With SCAN, we obtain for CrAs2 (P-6m2) an atomic volume of 17 Å3/atom.
With HSE06 hybrid DFT, we obtain for NbZrW (Imma, #74) a density of states within about 0.2 eV of the Fermi energy of 0.604 states/eV per atom, a Hill-averaged shear modulus G$_H$ of 59.69 GPa, an E$_{Hill}$ of 160.7 GPa, a Poisson's ratio (Voigt–Reuss–Hill average) of 0.346, a longitudinal wave speed c$_L$ in a polycrystal of 4.880 km/s and a S-wave velocity of the polycrystalline material of 2.367 km/s.
With DFT (PBEsol), we obtain for Sr$_2$HfSe$_4$ (I4/mmm, #139) a Hill-averaged shear modulus G$_H$ of 22.97 GPa, an E$_{Hill}$ of 60.50 GPa, a c$_{11}$ of 115.2 GPa, a c$_{12}$ of 21.92 GPa, a c$_{13}$ of 30.13 GPa and a c$_{33}$ of 102.0 GPa.
Calculations on RbAuSe (Cmcm, #63) with r2SCAN meta-GGA yield an atomic volume of 33 Å3/atom. Measurements on RbAuSe (Cmcm) find a volume of 31.76 Å³/atom (diffraction).
With HSE06 hybrid DFT, we obtain for Sc3PtIn2 (P4/mmm) (remark: without LO-TO splitting) a highest phonon wavenumber at q = 0 (without LO–TO splitting) of 253 1/cm.
With PET-OMat-S (machine-learned potential), we obtain for NaHTe (P2$_1$/m, #11) a Hill-averaged shear modulus G$_H$ of 6.62 GPa, an E$_{Hill}$ of 17.00 GPa, a Poisson's ratio (Voigt–Reuss–Hill average) of 0.283, a longitudinal wave speed c$_L$ in a polycrystal of 2.533 km/s, a S-wave velocity of the polycrystalline material of 1.393 km/s and a Debye temperature from elastic constants of 159.0 K.
Calculations on CsRbNaIrCl6 (F-43m) with r2SCAN meta-GGA (remark: doubtful: the cell and its end members may not have kept one structure) yield a formation energy referenced to the Fm$\bar{3}$m phases of Rb$_2$NaIrCl$_6$ and Cs$_2$NaIrCl$_6$ of 1.323 meV per atom.
With LAK, we obtain for Sc$_4$PdAu$_3$Ag$_4$ (Imm2, #44) (remark: doubtful: it includes the strain energy of another functional's geometry) a formation energy referenced to the I4mm phases of ScAuAg and ScPdAg of -3.573 meV per atom.
With HSE12, we obtain for PtAu$_5$ (C2/m, #12) (at 4 GPa) an atomic volume of 17 Å3/atom.
With HSE06 hybrid DFT, we obtain for SbNbO4 (Cmc21) (-0.8% biaxial strain in the (001) plane) a computed minimum direct energy gap of 3.577 eV, an E$_{strain}$ of 1.254 meV per atom and an average in-plane normal stress (+ tensile, − compressive) of -1.803 GPa. When unstrained SbNbO4 (Pna21) is measured, the band gap is 3.1 eV (powder, diffuse reflectance).
With WC, we obtain for Ti2InGa (P4/mmm) a density of states within about 0.2 eV of the Fermi energy of 0.765 states/eV per atom and a mean Fermi speed of 3.226 10⁵ m/s.
Calculations on Sc$_4$Au$_3$In (R$\bar{3}$m, #166) ((10$\bar{1}$0) in-plane biaxial strain of -1%) with DFT (PBEsol) yield a lowest zone-center optical phonon frequency (negative if imaginary) of 11.21 1/cm.
Calculations on Zr$_3$Pt (Pm$\bar{3}$n, #223) with SevenNet-0 (machine-learned potential) yield a lowest zone-center optical phonon frequency (negative if imaginary) of 46.47 1/cm.
With HSE06 hybrid DFT, we obtain for K2Na2SnO4 (C2/m) a computed energy gap of 2.7 eV.
Calculations on zinc-blende InSb (F-43m) with M06-2X yield a computed energy gap of 2.7 eV. As measured, InSb (F-43m) has a band gap of 0.18 eV (cubic, 300 K).
Calculations on AlVO$_4$ (P2/c, #13) with DFT-LDA yield an atomic volume of 9 Å3/atom.